First-principles data

a rhombohedral CdSe2Zn(11-20) slab (R3m, rhombohedral) (slab thickness = 8.3 Å) was studied in Stillinger-Weber (force field), where its surface energy σ equals 0.83 J/m2.

When GaAs (zincblende, F-43m) is measured, the band gap is 1.42 eV (297 K, earlier measurement quoted from literature). Within PBEsol, SC16 gallium(III) arsenide (Pa-3, cubic) is found to have a calculated energy gap of 0.00 eV.

Within r2SCAN, the As_Ni^{0} defect in nickeline (nickel arsenide) (32-atom host supercell) is found to have a density of electronic states g(E) within roughly 0.4 eV on either side of the Fermi level of 0.495 states/eV per atom.

As measured, BiI (C2/m) has a band gap of 0.09 eV (ARPES). β-BiI (C2/m) was studied in LDA, where its calculated widest DOS gap near the Fermi level EF equals 0.505 eV and its calculated energy gap between occupied and unoccupied states equals 0.505 eV.

Within PBEsol, L1₁-ordered CuPt is found to have a volume per atom of 13.5 Å³/atom.

Within PBEsol, the V_O^{0} defect in pyrite-type ruthenium(IV) oxide (24-atom host supercell) is found to have a mean outward NN displacement Δr around the defect of 0.038 Å and a max. displacement of host atoms of 0.066 Å.

Within optB88-vdW, a neutral In-on-Ga antisite in In2GaP3 (Imm2) (30-atom cell, from the pure elements) (remark: doubtful: it includes the strain energy of another functional's geometry) is found to have a formation energy of 0.60 eV.

A slab model of the (100) surface of GeTe (germanium monotelluride) (approximately 12 Å thick, with Sn on the outermost Ge sites) was studied in LDA, where its mean nearest-neighbour distance equals 2.877 Å, its separation of the outermost nuclei along the surface normal equals 8.954 Å and its shortest interatomic distance between a substituted site and the remainder of the film equals 2.904 Å.